Q: What does PET-OMAD-S (machine-learned potential) give for Ag9Al5Cd [R3]?
A: The ΔEf is 0.01 eV/atom.

Task: estimate the PET-OMat-S (machine-learned potential) result for Ni₆InGaN [P4/nmm, #129].
Answer: ΔEf -0.19 eV/atom

Task: estimate the GGA-PBEsol result for Zn₃S₂Se [P4̄m2, #115].
Answer: ΔEf -0.76 eV/atom

Q: What does PET-OMat-S (machine-learned potential) give for Fe₇Mn₃ [P3m1, #156]?
A: The ΔEf is 0.04 eV/atom.

Q: What does WC give for InAl₃PAs₃ [P3m1, #156] (remark: doubtful: it includes the strain energy of another functional's geometry)?
A: The ΔEf is -0.40 eV/atom.

Q: What does HSE give for Y₂Ni₅Si₂ [P4/mmm, #123]?
A: The ΔEf is -0.62 eV/atom.

Q: What does r2SCAN+rVV10 give for W₃VTe₈ [P6̄m2, #187] (remark: doubtful: it includes the strain energy of another functional's geometry)?
A: The ΔEf is -0.15 eV/atom.

Task: estimate the GGA-PBEsol result for TaNbAsP [Cm, #8].
Answer: ΔEf -0.86 eV/atom

Q: What does RPA@r2SCAN give for CsCl-type ruthenium monosilicide?
A: The ΔEf is -0.58 eV/atom.
Experimentally, RuSi (phase not stated) has a formation enthalpy of -84.5 kJ/mol, or -0.438 eV/atom (298 K).

Task: estimate the MS-B86bl result for PtNi₅ [P6̄2m, #189] (remark: doubtful: it includes the strain energy of another functional's geometry).
Answer: ΔEf -0.01 eV/atom

Q: What does SevenNet-l3i5 (machine-learned potential) give for Co₄Al₃Ni [Immm, #71]?
A: The ΔEf is -0.44 eV/atom.

Task: estimate the GGA-PBEsol result for Ba2CoF6 [I4/mmm].
Answer: ΔEf -3.15 eV/atom

Task: estimate the optB86b-vdW result for CoPd₂PtSe₆ [R3̄, #148] (remark: doubtful: it includes the strain energy of another functional's geometry).
Answer: ΔEf -0.23 eV/atom

Q: What does GAM give for Ba₂PdNiSb₂ [P6̄m2, #187]?
A: The ΔEf is -0.47 eV/atom.

Q: What does optPBE-vdW give for ZrTiPt₁₀P₂ [I4/mmm, #139]?
A: The ΔEf is -0.70 eV/atom.

Q: What does r²SCAN give for CeYAu₄In₂ [P4/mmm, #123] (remark: doubtful: it includes the strain energy of another functional's geometry)?
A: The ΔEf is -0.75 eV/atom.

Task: estimate the r²SCAN result for InSc2BSb4 [P-4m2].
Answer: ΔEf -0.03 eV/atom

Task: estimate the r²SCAN result for Na₄Co₃IrTe₈ [R3̄m, #166].
Answer: ΔEf -0.30 eV/atom

Q: What does r²SCAN give for Ti₅NbNi₆ [Immm, #71]?
A: The ΔEf is -0.35 eV/atom.

Task: estimate the GGA-PBEsol result for Ba₂Pd₃ [R3̄m, #166].
Answer: ΔEf -0.39 eV/atom

Task: estimate the HSE result for Pb₂CdSnTe₄ [R3m, #160] (remark: doubtful: it includes the strain energy of another functional's geometry).
Answer: ΔEf -0.39 eV/atom

Q: What does PET-OMat-S (machine-learned potential) give for Mn₄SnC₂As [P6̄m2, #187] (remark: not the ground state)?
A: The ΔEf is -0.05 eV/atom.

Task: estimate the r²SCAN result for Cu₂GaAlS₂Se₂ [C2, #5].
Answer: ΔEf -0.75 eV/atom

Q: What does rMS-RPBEl give for Y₂Sn [P4/nmm, #129]?
A: The ΔEf is -0.68 eV/atom.

Task: estimate the r²SCAN result for Ba₄AsO₆ [R3̄c, #167].
Answer: ΔEf -2.38 eV/atom

Task: estimate the DFT-LDA result for Cd₇S₅SeTe [R3m, #160] (remark: doubtful: it includes the strain energy of another functional's geometry).
Answer: ΔEf -0.55 eV/atom

Task: estimate the BEEF-vdW result for Li₄B₄TeSSe₆ [P1, #1].
Answer: ΔEf -0.54 eV/atom

Task: estimate the PET-OMAD-S (machine-learned potential) result for Sn5S2SeTe2 [R-3m].
Answer: ΔEf -0.38 eV/atom

Task: estimate the SCAN+rVV10 result for γ-titanium aluminide [P4/mmm, #123].
Answer: ΔEf -0.44 eV/atom
Measurements on TiAl (P4/mmm) find a formation enthalpy of -72.7 kJ/mol.

Q: What does N12 give for Pb₃Hg₃SeTe₅ [Cm, #8] (remark: doubtful: it includes the strain energy of another functional's geometry)?
A: The ΔEf is -0.15 eV/atom.

Q: What does PET-OMat-S (machine-learned potential) give for Co₄CuNiAl₂ [Cmmm, #65]?
A: The ΔEf is -0.19 eV/atom.

Task: estimate the r²SCAN result for Cu₂TiTe₃ [P2₁/m, #11] (remark: doubtful: it includes the strain energy of another functional's geometry).
Answer: ΔEf -0.48 eV/atom